DFT results

Task: estimate the DFT (PBEsol) result for lithium niobite (LiNbO2) (+1% uniaxial strain along [11-20]).
Answer: lowest optical phonon at the zone centre (negative if imaginary) 68.45 cm⁻¹, mean lattice thermal conductivity at 300 K 20.02 W/(m K), lattice thermal conductivity across the c axis at 300 K 27.73 W/(m K), lattice thermal conductivity along the c axis at 300 K 4.602 W/(m K) and mean lattice thermal conductivity at 300 K with a single isotope of each element 20.35 W/(m K)

Q: What does PET-MAD-S 1.6 (machine-learned potential) give for vanadium niobium tungsten carbide (VNbWC3) [I4mm, tetragonal] (+1.5% uniaxial strain along [100], other dimensions held)?
A: The lowest optical phonon at the zone centre (negative if imaginary) is 51.49 cm⁻¹.

Q: What does BEEF-vdW give for intermetallic Zn4IrCu [I4/mmm, tetragonal]?
A: The lowest optical phonon at the zone centre (negative if imaginary) is 63.33 cm⁻¹.

Task: estimate the r2SCAN meta-GGA result for B2CaO6Zr [R-3c, rhombohedral].
Answer: lowest optical phonon at the zone centre (negative if imaginary) 57.25 cm⁻¹

Task: estimate the DFT (PBEsol) result for xenotime-type lutetium(III) phosphate.
Answer: lowest optical phonon at the zone centre (negative if imaginary) 114.5 cm⁻¹, mean lattice thermal conductivity at 300 K 14.39 W/(m K), lattice thermal conductivity across the c axis at 300 K 13.12 W/(m K), lattice thermal conductivity along the c axis at 300 K 16.93 W/(m K) and mean lattice thermal conductivity at 300 K with a single isotope of each element 14.41 W/(m K)
Measurements on it find a thermal conductivity of 11.97 W/(m K) (polycrystal, 98% dense, 293 K, from thermal diffusivity and specific heat).

Q: What does r2SCAN meta-GGA give for AsLuTe [P4/nmm, tetragonal]?
A: The lowest optical phonon at the zone centre (negative if imaginary) is 55.66 cm⁻¹.

Q: What does rVV10 give for Al4BrClI2Te4 [P1, triclinic]?
A: The lowest optical phonon at the zone centre (negative if imaginary) is 23.08 cm⁻¹.

Q: What does r2SCAN+rVV10 give for Ge2TiNbO6 [R3]?
A: The lowest optical phonon at the zone centre (negative if imaginary) is 72.33 cm⁻¹.

Task: estimate the r2SCAN meta-GGA result for indium aluminum antimonide (InAl4Sb5) [I-4, tetragonal].
Answer: lowest optical phonon at the zone centre (negative if imaginary) 69.17 cm⁻¹

Q: What does r2SCAN meta-GGA give for GeN8Si5 [F-43m, cubic] (-0.8% uniaxial strain along [111])?
A: The lowest optical phonon at the zone centre (negative if imaginary) is 295.4 cm⁻¹, the mean lattice thermal conductivity at 300 K is 86.76 W/(m K), the lattice thermal conductivity across the c axis at 300 K is 86.05 W/(m K), the lattice thermal conductivity along the c axis at 300 K is 88.20 W/(m K) and the mean lattice thermal conductivity at 300 K with a single isotope of each element is 92.67 W/(m K).

Task: estimate the r2SCAN meta-GGA result for thallium(I) hexafluoroarsenate [R-3, rhombohedral] (-3% biaxial strain in the (11-20) plane).
Answer: lowest optical phonon at the zone centre (negative if imaginary) 44.57 cm⁻¹, mean electronic relative permittivity 2.432 and long-wavelength refractive index (mean over directions) 1.559

Q: What does PET-OMat-S (machine-learned potential) give for intermetallic AuCu4Sn [F-43m, cubic]?
A: The lowest optical phonon at the zone centre (negative if imaginary) is 40.04 cm⁻¹.

Q: What does DFT (PBEsol) give for F5GeIn [C2/c, monoclinic] (remark: doubtful: it relaxed to a cell whose proportions differ from the given one's by over 8%)?
A: The lowest optical phonon at the zone centre (negative if imaginary) is 26.63 cm⁻¹, the mean electronic relative permittivity is 2.754 and the long-wavelength refractive index (mean over directions) is 1.659.

Task: estimate the r2SCAN meta-GGA result for CGe3Si4 [P-4m2, tetragonal].
Answer: lowest optical phonon at the zone centre (negative if imaginary) 91.45 cm⁻¹

Q: What does PET-OMAD-S (machine-learned potential) give for intermetallic Nb2V3Al [R-3m, rhombohedral] (+1.2% biaxial strain in the (11-20) plane)?
A: The lowest optical phonon at the zone centre (negative if imaginary) is 124.3 cm⁻¹.

Q: What does r2SCAN+D3(BJ)-ATM give for AsBr6Li2Na [R-3, rhombohedral]?
A: The lowest optical phonon at the zone centre (negative if imaginary) is 63.58 cm⁻¹, the mean electronic relative permittivity is 3.920, the long-wavelength refractive index (mean over directions) is 1.980 and the birefringence (extraordinary less ordinary index) is -0.185.